Calculated properties

Within r²SCAN0+SOC, Rb2PoI6 (I4/m) is found to have a theoretical band gap Eg of 2.40 eV.
Ag₄Cd₂Si₂Se₇S (Pm) was studied in HSE06 hybrid DFT, where its ΔHf equals -0.50 eV per atom.
Within HSE06 hybrid DFT, MoCr₇ (I4/mmm) (biaxial ε∥ = +2%, (001) plane) is found to have a theoretical band gap Eg of 0.00 eV.
Within r2SCAN meta-GGA, InO (I4/mmm) is found to have a cell volume per atom of 18.2 Å^3/atom.
Pb₄CdSTe₄ (R3m) (under +3.6% shear between [11-20] and [1-100]) was studied in HSE06 hybrid DFT, where its theoretical minimum direct band gap equals 1.163 eV, its ΔE vs. the undeformed cell equals 1.313 meV per atom and its τ_shear equals 0.390 GPa.
HfPtSi (F-43m) ([001] axis strained uniaxially by -2%) was studied in PBEsol on HSE06 bands + SOC, where its μn (directional avg., T = 300 K) equals 56.95 cm²/Vs, its μe along the stress axis at 300 K equals 41.47 cm²/Vs, its μn (⊥ stress, avg., 300 K) equals 64.69 cm²/Vs, its μh (300 K, directional average) equals 181.8 cm²/Vs, its longitudinal hole mobility μh (along the stress, T = 300 K) equals 200.5 cm²/Vs and its average hole mobility perpendicular to the stress at 300 K equals 172.4 cm²/Vs.
Within GGA-PBEsol, YNi₃Ga₂ (Cmmm) is found to have a bulk modulus K of 143 GPa.
Within r²SCAN0, CaMnSe₂O₈ (C2/m) is found to have a theoretical band gap Eg of 5.34 eV.
Within GGA-PBEsol, TiAuGa (F-43m) is found to have a ΔHf of -0.43 eV per atom.
Pt₂Al₃ (P-3m1) was studied in GGA-PBEsol (remark: without LO-TO splitting), where its top zone-centre optical mode equals 357 cm-1.
SrMgAg (I4/mmm) was studied in GGA-PBEsol, where its minimum optical phonon frequency ω_min at the Γ point (imaginary modes negative) equals 69.55 cm-1, its phonon-limited basal-plane resistivity at 300 K equals 11.34 micro-ohm cm, its c-axis electron-phonon resistivity at 300 K equals 28.31 micro-ohm cm, its electron-phonon coupling constant λ equals 0.280 and its electron mean free path λ (300 K) equals 11.54 nm.
Within MS2, MgHgS₂ (P3m1) is found to have an electron band mass of 0.14 m0.
Within AM05+SOC, TaTiCrRu (P4mm) is found to have a density of electronic states g(E) within roughly 0.2 eV on either side of the Fermi level of 0.766 states/eV per atom, a maximum local spin moment of 0.307 μB and a max. abs. orbital moment on a single atom of 0.007 μB.
Ca2Rh3As (R-3m) was studied in DFT-LDA, where its ΔHf equals -0.71 eV per atom.
Within HSE06+BSE, GaSBr (C2/m) (lattice fixed to that of AlSBr) is found to have an Eb (lowest direct exciton) of 0.755 eV, a lowest optically allowed excitonic transition energy of 2.842 eV and a refractive index at 589 nm including excitonic effects of 2.178.
Within r2SCAN meta-GGA, Na₂HfBrI₅ (I4mm) is found to have a density of 3.793 g/cc, a mean distance to the closest neighbouring atom of 2.874 Å, a cell parameter a of 8.299 Å, a c-axis length of 11.94 Å and a ⟨d⟩ from the Na site to its 12 NNs of 4.196 Å.
Within revTPSS, BaSn₂Te₃ (P-3m1) is found to have a cell volume per atom of 35.6 Å^3/atom.
Within r2SCAN meta-GGA, ZrPtNi₄ (F-43m) is found to have a ΔHf of -0.50 eV per atom.
Within GW (G₀W₀@PBE), YInN₂ (P3m1) is found to have a theoretical minimum direct band gap of 1.285 eV.
Within BLYP+D3, InAl4N5 (Imm2) (-3% biaxial strain in the (001) plane, other dimensions held) is found to have a theoretical band gap Eg of 2.75 eV. Measurements on Al0.8In0.2N (alloy, P63mc) find a band gap of 4.44 eV (film, in the basal plane, 300 K, spectroscopic ellipsometry).
AuAgSn (P4/nmm) was studied in r²SCAN+SOC, where its theoretical band gap Eg equals 0.00 eV.
Within CHGNet 0.3.0 (machine-learned potential), VPt3 (Pm-3m) (remark: without LO-TO splitting) is found to have a top zone-centre optical mode of 130 cm-1.
BaSrBiTaO₆ (Cm) was studied in MACE-MPA-0 (machine-learned potential), where its ΔHf equals -2.69 eV per atom.
BaCdSnO4 (Pmc21) was studied in AM05, where its mh* (harmonic average over directions) equals 2.636 m0.
InGa₂P₂Sb (Cm) was studied in r2SCAN meta-GGA, where its cell parameter a equals 13.57 Å, its b lattice parameter equals 4.115 Å, its c-axis length equals 5.842 Å, its density equals 4.920 g/cc, its mean distance to the closest neighbouring atom equals 2.439 Å and its β angle of the conventional unit cell equals 115.1 deg.
Within GGA-PBEsol, Mg5SSeTe3 (R3m) (-0.8% uniaxial strain along [0001]) is found to have a ΔE vs. the undeformed cell of 0.304 meV per atom and a uniaxial stress σ (positive in tension) of -0.411 GPa.
Within GGA-PBEsol, Be₅STe₄ (R3m) (biaxial ε∥ = +1%, (10-10) plane) is found to have a ΔE vs. the undeformed cell of 1.771 meV per atom and an average in-plane normal stress (+ tensile, − compressive) of 1.371 GPa.
Within rMS-RPBEl, NbW (Cmmm) is found to have a ΔHf of -0.05 eV per atom.
chalcopyrite zinc tin antimonide (biaxial ε∥ = +1.5%, (110) plane) was studied in r2SCAN meta-GGA, where its minimum optical phonon frequency ω_min at the Γ point (imaginary modes negative) equals 51.23 cm-1.
Ca₂La₂Ru (P4/mmm) was studied in mBEEF, where its cell volume per atom equals 35.7 Å^3/atom.
LaCuZnGa₂ (I-4m2) was studied in MACE-MPA-0 (machine-learned potential) (remark: without LO-TO splitting), where its top zone-centre optical mode equals 194 cm-1.
Within GGA-PBEsol, Mg₂CdZn₂S₅ (I-4m2) (biaxial ε∥ = +3%, (001) plane) is found to have a static dielectric constant κ of 8.5.